Calculations on SnGeSb4Te8 in Cm with PBEsol yield a volume per atom of 32.2 Å³ per atom.
Calculations on cubic BP with r2SCAN+rVV10 yield a volume per atom of 11.6 Å³ per atom. When BP (F-43m) is measured, the volume is 11.77 Å³/atom (diffraction).
With HSE06@PBE, we obtain for Ba2ZnS3 in Pnma (-1.5% biaxial strain in the (001) plane) a theoretical minimum vertical band gap of 2.998 eV. Experimentally, unstrained Ba2ZnS3 (Pnma) has a band gap of 3.18 eV (powder, optical absorption spectrum).
With PET-OMat-S (machine-learned potential), we obtain for CaTiAsBr in Pmm2 a volume per atom of 24.0 Å³ per atom.